Computed values

Calculations on Bi1 Br3 [R3̄c, No. 167] with HSE06+D3 yield a V/N of 32.4 A^3/atom. When Bi1 Br3 (C2/m) is measured, the volume is 36.37 Å³/atom (diffraction).
With r2SCAN with spin-orbit coupling, we obtain for Cu2 P2 Zr1 [P3̄m1, No. 164] an Eg (r2SCAN+SOC) of 0.00 eV and a non-trivial energy gap calculated with r2SCAN of 0.00 eV.
With r2SCAN+rVV10, we obtain for Lu2WMoN6 [Pc] a total magnetic moment per atom of 0.00 μ_B/atom.
Calculations on Te7 Tl9 [I4/m, No. 87] (element: Te) with r2SCAN, initial state alone yield an average Te 3d5/2 binding energy in the initial-state approximation of 572.08 eV and a range of initial-state Te 3d5/2 binding energies across sites of 1.56 eV.